Calculated properties

| Formula | Space group | Case | experimental value | Method | Remark | Result |
|---|---|---|---|---|---|---|
| nickel (Ni) | #225 | - | C12 = 154.9 GPa (fcc, 298 K), C44 = 124.7 GPa (fcc), ordered moment = 0.6 μB (for Ni, reduced to saturation at 0 K), Poisson's ratio = 0.31 (fcc, 298 K), longitudinal speed of sound = 6040 m/s (298 K), transverse speed of sound = 3 km/s (polycrystal, 295 K) | DFT (PBEsol) | - | elastic stiffness constant C12 185.8 GPa; elastic stiffness constant C44 150.4 GPa; maximum atom-resolved spin moment 0.667 μB; ν_VRH 0.297; polycrystalline longitudinal elastic wave velocity vl 6.320 km s⁻¹; transverse sound velocity vt of the polycrystalline aggregate 3.396 km s⁻¹ |
| fcc Fe | Fm-3m | - | C12 = 122 GPa (fcc, 1428 K), C44 = 77 GPa (γ (fcc), single crystal, 1428 K, adiabatic, approximate), ordered moment = 0.7 μB (γ, for Fe, neutron diffraction); Fe (Im-3m): longitudinal speed of sound = 5.85 km/s (293 K, isotropic solid); Fe (phase not stated): transverse speed of sound = 3240 m/s (Armco iron (commercially pure)); Fe (α, Im-3m): Poisson's ratio = 0.29 (298 K) | PBE+rVV10L | - | elastic stiffness constant C12 151.1 GPa; elastic stiffness constant C44 192.3 GPa; maximum atom-resolved spin moment 1.000 μB; ν_VRH 0.223; polycrystalline longitudinal elastic wave velocity vl 6.818 km s⁻¹; transverse sound velocity vt of the polycrystalline aggregate 4.069 km s⁻¹ |
| awaruite (Ni3Fe) | - | - | C12 = 148 GPa (298 K), C44 = 123 GPa (rectangular parallelepiped resonance), ordered moment = 2.97 μB (Cu3Au type, for Fe, ordered, neutron diffraction) | DFT (PBE) | - | elastic stiffness constant C12 155.4 GPa; elastic stiffness constant C44 132.9 GPa; maximum atom-resolved spin moment 2.899 μB |
| Fe3Si | Fm-3m | - | C12 = 156 GPa (single crystal, 293 K, ultrasonic), C44 = 135 GPa (single crystal, 293 K, ultrasonic), ordered moment = 2.15 μB (Cu2MnAl type, for Fe, Fe II site) | DFT (PBE) | - | elastic stiffness constant C12 180.8 GPa; elastic stiffness constant C44 143.7 GPa; maximum atom-resolved spin moment 2.513 μB; ν_VRH 0.307; polycrystalline longitudinal elastic wave velocity vl 6.806 km s⁻¹; transverse sound velocity vt of the polycrystalline aggregate 3.592 km s⁻¹ |
| L12 PtNi3 | #221 | - | - | DFT (PBE) | - | elastic stiffness constant C12 165.2 GPa; elastic stiffness constant C44 121.9 GPa; maximum atom-resolved spin moment 0.719 μB; ν_VRH 0.306; polycrystalline longitudinal elastic wave velocity vl 5.078 km s⁻¹; transverse sound velocity vt of the polycrystalline aggregate 2.683 km s⁻¹ |
| AgCo2 | #164 | - | - | DFT (PBE) | - | elastic stiffness constant C12 111.4 GPa; elastic stiffness constant C13 77.91 GPa; elastic stiffness constant C33 238.0 GPa; elastic stiffness constant C44 44.42 GPa; maximum atom-resolved spin moment 1.721 μB; ν_VRH 0.312 |
| beta-cobalt metal | - | - | C12 = 160 GPa (298 K), C44 = 92 GPa (298 K), Poisson's ratio = 0.337 (β (fcc), 298 K); Co (P63/mmc): longitudinal speed of sound = 5.827 km/s (298 K); Co (cubic close-packed (fcc), nanocrystalline, Fm-3m): ordered moment = 1.8 μB (film, 21.6 nm, for Co, 300 K, SQUID magnetometry); Co (hcp, P63/mmc): transverse speed of sound = 3037 m/s (polycrystal) | DFT (PBEsol) | - | elastic stiffness constant C12 201.8 GPa; elastic stiffness constant C44 167.8 GPa; maximum atom-resolved spin moment 1.585 μB; ν_VRH 0.295; polycrystalline longitudinal elastic wave velocity vl 6.555 km s⁻¹; transverse sound velocity vt of the polycrystalline aggregate 3.537 km s⁻¹ |
| Heusler VFe2Sn | - | - | - | DFT (r2SCAN) | not the ground state; doubtful | elastic stiffness constant C12 133.1 GPa; elastic stiffness constant C44 60.22 GPa; maximum atom-resolved spin moment 2.459 μB; ν_VRH 0.429 |
| α′-FeCo | - | - | ordered moment = 2.8 μB (for Fe, ordered alloy, approximate, neutron diffraction and magnetization) | DFT (PBEsol) | - | elastic stiffness constant C12 177.7 GPa; elastic stiffness constant C44 143.6 GPa; maximum atom-resolved spin moment 2.714 μB; ν_VRH 0.301; polycrystalline longitudinal elastic wave velocity vl 6.317 km s⁻¹; transverse sound velocity vt of the polycrystalline aggregate 3.370 km s⁻¹ |
| PdNi | #164 | - | - | DFT (PBEsol) | - | elastic stiffness constant C12 165.1 GPa; elastic stiffness constant C13 153.6 GPa; elastic stiffness constant C33 312.9 GPa; elastic stiffness constant C44 45.08 GPa; maximum atom-resolved spin moment 0.786 μB; Drude plasma energy ħω_p averaged over directions 5.857 eV |
| MnCo2Ge | #225 | - | ordered moment = 3.6 μB (L21, for Mn) | DFT (PBEsol) | - | elastic stiffness constant C12 183.3 GPa; elastic stiffness constant C44 143.7 GPa; maximum atom-resolved spin moment 2.994 μB; ν_VRH 0.301; polycrystalline longitudinal elastic wave velocity vl 6.354 km s⁻¹; transverse sound velocity vt of the polycrystalline aggregate 3.392 km s⁻¹ |
| CoSn | #221 | - | - | DFT (r2SCAN) | - | elastic stiffness constant C12 96.29 GPa; elastic stiffness constant C44 4.07 GPa; maximum atom-resolved spin moment 1.089 μB; ν_VRH 0.443; polycrystalline longitudinal elastic wave velocity vl 4.034 km s⁻¹; transverse sound velocity vt of the polycrystalline aggregate 1.289 km s⁻¹ |
| B2 HfCo | - | - | - | DFT (PBE) | not the ground state | elastic stiffness constant C12 120.0 GPa; elastic stiffness constant C44 65.53 GPa; ν_VRH 0.324; polycrystalline longitudinal elastic wave velocity vl 4.474 km s⁻¹; transverse sound velocity vt of the polycrystalline aggregate 2.284 km s⁻¹; ΘD (elastic) 303.4 K |
| TaCo | Pm-3m | - | - | DFT (PBE) | not the ground state | elastic stiffness constant C12 165.2 GPa; elastic stiffness constant C44 81.10 GPa; maximum atom-resolved spin moment 1.473 μB; ν_VRH 0.339 |
| L10 PdMn | P4/mmm | - | PdMn (CuAuI type, P4/mmm): ordered moment = 4.4 μB (for Mn, 298 K, neutron diffraction) | DFT (PBE) | not the ground state | elastic stiffness constant C12 83.88 GPa; elastic stiffness constant C13 124.5 GPa; elastic stiffness constant C33 163.7 GPa; elastic stiffness constant C44 82.43 GPa; maximum atom-resolved spin moment 3.945 μB; ν_VRH 0.332 |
| L12 Fe3Ge | - | - | ordered moment = 2.2 μB (for Fe, magnetization and Mossbauer spectroscopy) | DFT (PBEsol) | - | elastic stiffness constant C12 186.9 GPa; elastic stiffness constant C44 119.1 GPa; maximum atom-resolved spin moment 2.100 μB; ν_VRH 0.342; polycrystalline longitudinal elastic wave velocity vl 6.031 km s⁻¹; transverse sound velocity vt of the polycrystalline aggregate 2.958 km s⁻¹ |
| rock-salt neodymium monoselenide | - | - | ordered moment = 1.57 μB (cubic, for Nd, 4.2 K) | DFT (r2SCAN) | - | elastic stiffness constant C12 60.12 GPa; elastic stiffness constant C44 18.99 GPa; maximum atom-resolved spin moment 3.050 μB; ν_VRH 0.361; polycrystalline longitudinal elastic wave velocity vl 4.495 km s⁻¹; transverse sound velocity vt of the polycrystalline aggregate 2.096 km s⁻¹ |
| Fe3Sn | #221 | on the lattice of Fe3Ga | - | DFT (PBEsol) | doubtful | elastic stiffness constant C12 263.8 GPa |
| fcc copper | - | - | C12 = 124.9 GPa (single crystal, extrapolated to 0 K), Poisson's ratio = 0.343 (rolled), longitudinal speed of sound = 4760 m/s, or 4.76 km/s (fcc) | DFT (PBE) | doubtful | elastic stiffness constant C12 131.5 GPa; ν_VRH 0.341; polycrystalline longitudinal elastic wave velocity vl 4.978 km s⁻¹ |
| C1b MnPtSb | - | - | ordered moment = 4.02 μB (for Mn, the spin part alone, by x-ray magnetic circular dichroism) | DFT (PBEsol) | - | elastic stiffness constant C12 116.6 GPa; elastic stiffness constant C44 41.92 GPa; maximum atom-resolved spin moment 3.779 μB; ν_VRH 0.388; polycrystalline longitudinal elastic wave velocity vl 4.025 km s⁻¹; transverse sound velocity vt of the polycrystalline aggregate 1.723 km s⁻¹ |
| CdCoO2 | #115 | - | - | DFT-LDA | not the ground state | elastic stiffness constant C12 151.4 GPa; elastic stiffness constant C13 130.1 GPa; elastic stiffness constant C33 118.1 GPa; elastic stiffness constant C44 9.16 GPa; maximum atom-resolved spin moment 2.500 μB; ν_VRH 0.457 |
| TiAg3 | #221 | - | - | DFT (PBE) | - | elastic stiffness constant C12 89.28 GPa; elastic stiffness constant C44 37.92 GPa; maximum atom-resolved spin moment 1.361 μB; ν_VRH 0.414 |